Calculated properties

According to GGA-PBEsol, Ba3TaTi2O9 in P4/mmm, No. 123 (+2% biaxial strain in the (001) plane) has an average volume per atom of 13.3 A^3/atom.

At the GGA-PBE level, H4CoO2BrCl in Cm, No. 8 shows a net magnetization of 0.33 μ_B/atom.

At the PW91 level, Be12Zr in I4/mmm, No. 139 shows an average volume per atom of 9.0 A^3/atom.

At the GGA-PBEsol level, Al5Co2MnPtNi in Pm, No. 6 (on the lattice of Fe5Co2MnPtNi) shows a net magnetization of 0.11 μ_B/atom.

According to PBE+D3(BJ), HfMoS4 in P-6m2 (remark: doubtful) has a density of states N(E) averaged over approximately E_F ± 0.2 eV of 0.141 states/eV per atom.

At the WC level, Sr2TiNbO6 in P4/mmm, No. 123 (-1.5% biaxial strain in the (001) plane) shows a density of states N(E) averaged over approximately E_F ± 0.2 eV of 0.204 states/eV per atom.

According to DFT-LDA, W2SnS6 in P3m1 has a density of states N(E) averaged over approximately E_F ± 0.2 eV of 0.102 states/eV per atom.

At the DFT-LDA level, CsCl-type rubidium bromide in Pm-3m, No. 221 shows an average volume per atom of 31.3 A^3/atom. Measurements on RbBr (Fm-3m) find a volume of 40.65 Å³/atom (diffraction).